{"formula": "BiCuRb5Sb", "sg": "R3m", "xc": "DFT-r2SCAN", "volume [Å³/atom]": 41.1}
{"formula": "Zn2InBi2", "sg": "I4/mmm", "xc": "HSEsol+SOC", "volume [Å³/atom]": 26.1}
{"formula": "PbY6Ge3Si4", "sg": "P1", "case": "under biaxial strain of -3% in the (001) plane", "xc": "MACE-MPA-0 (machine-learned potential)", "volume [Å³/atom]": 21.7}
{"formula": "ZnCuNiY", "sg": "R3m", "case": "uniaxially strained by +2% along [11-20], zero transverse strain", "xc": "CHGNet 0.3.0 (machine-learned potential)", "energy relative to the unstrained cell [meV/atom]": 2.754, "uniaxial stress, positive in tension [GPa]": 2.471}
{"formula": "ZnMgO2", "sg": "I-42d", "case": "under biaxial strain of -0.75% in the (001) plane", "xc": "DFT-HSE06", "electron effective mass [m_e]": 0.32}
{"formula": "GeBi2Sb2Se7", "sg": "P-3m1", "xc": "DFT (LDA)", "remark": "without LO-TO splitting", "highest zone-center phonon [cm-1]": 205}
{"formula": "AlCuAu2Te4", "sg": "P1", "xc": "PET-OMat-S (machine-learned potential)", "transverse speed of sound in a polycrystal [km/s]": 1.263, "elastic Debye temperature [K]": 138.1}
{"formula": "Ga5CoLu", "sg": "P4/mmm", "xc": "DFT-r2SCAN", "density of states within about 0.2 eV of the Fermi level [states/eV per atom]": 0.256}
{"formula": "WSc6O12", "sg": "R-3", "case": "uniaxial strain ε = -1% along [1-100]", "xc": "DFT-PBEsol", "volume [Å³/atom]": 11.2, "experiment": "unstrained WSc6O12 (R-3): volume 11.64 Å³/atom (diffraction)"}
{"formula": "SnSi7C2", "sg": "Cm", "xc": "DFT-HSE06", "remark": "doubtful: it includes the strain energy of another functional's geometry", "formation energy [eV/atom]": 0.27}
{"formula": "CuMo2Al3", "sg": "P4/mmm", "xc": "HISS", "elastic constant C33 [GPa]": 280.5, "elastic constant C44 [GPa]": 62.25, "Poisson's ratio (Hill average)": 0.307, "longitudinal speed of sound in a polycrystal [km/s]": 6.083, "transverse speed of sound in a polycrystal [km/s]": 3.208, "elastic Debye temperature [K]": 435.2}
{"formula": "In2CuAuNi2", "sg": "P3m1", "xc": "vdW-DF", "density of states within about 0.2 eV of the Fermi level [states/eV per atom]": 0.471}
{"formula": "Zn3BeSe4", "sg": "P-43m", "xc": "MS-B86bl", "hole mass (harmonic mean over directions) [m_e]": 0.332}
{"formula": "CO2", "sg": "Cmce", "xc": "optB86b-vdW", "calculated smallest direct gap [eV]": 7.012}
{"formula": "SrPtAg4", "sg": "P-6m2", "xc": "DFT (LDA)", "remark": "doubtful: it includes the strain energy of another functional's geometry", "formation energy [eV/atom]": -0.26}
{"formula": "Ru4Co4Si3Ge", "sg": "Pm", "xc": "DFT-PBEsol", "density of states within about 0.4 eV of the Fermi level [states/eV per atom]": 0.978, "spin polarisation near the Fermi level [%]": -1.69, "largest spin moment on one atom [μB]": 0.115}